{"formula": "Sn4Si4C5Ge3", "sg": "Pm", "case": "neutral Sn vacancy (site 1 of 4), 32-atom cell, from the pure elements", "xc": "r2SCAN+D3(BJ)", "formation enthalpy [eV]": 2.81}
{"formula": "CuNiCo", "sg": "P3m1", "xc": "PBEsol", "lattice constant a [angstrom]": 2.463, "unit cell dimension c [angstrom]": 6.101, "volumetric mass density [g/cm3]": 9.389, "average distance from each atom to its closest neighbor [angstrom]": 2.434, "shortest interatomic distance d_min [angstrom]": 2.420}
{"formula": "MgCdZn2O4", "sg": "Amm2", "case": "Ga substituting for Cd, 1 in 4", "xc": "r2SCAN", "energy of substitution [eV]": -1.57}
{"formula": "cubic TiSrO3", "sg": "Pm-3m", "case": "Ba_Sr center, 1 out of 8", "xc": "r2SCAN", "lattice constant a [angstrom]": 3.924, "relative variation of the volume per atom [%]": 0.828}
{"formula": "rutile SnO2 (001)", "sg": "P4_2/mnm", "case": "4.8 Å slab", "xc": "PBE0@PBE", "ionization potential [eV]": 7.97, "lab value": "SnO2 (rutile, P42/mnm): ionisation energy 8.5 eV"}
{"formula": "Sn8PtPd", "sg": "C222", "xc": "LAK", "remark": "doubtful: it includes the strain energy of another functional's geometry", "E_f [eV per atom]": 0.00}
{"formula": "Hg3SSeBr2", "sg": "C2", "case": "Al_Hg center (site 4 of 4), Al doping level: 8.33%", "xc": "PBE", "lattice constant a [angstrom]": 13.19, "b-axis lattice constant [angstrom]": 10.22, "unit cell dimension c [angstrom]": 9.012, "average nearest-neighbor distance at the 2-coordinate dopant site [angstrom]": 2.316, "relative variation of the volume per atom [%]": 3.088}
{"formula": "Zn2CdO3", "sg": "R3", "case": "N_O center (site 2 of 4), N doping level: 4.17%", "xc": "HSE03", "calculated widest band gap in the vicinity of the Fermi level [eV]": 0.739}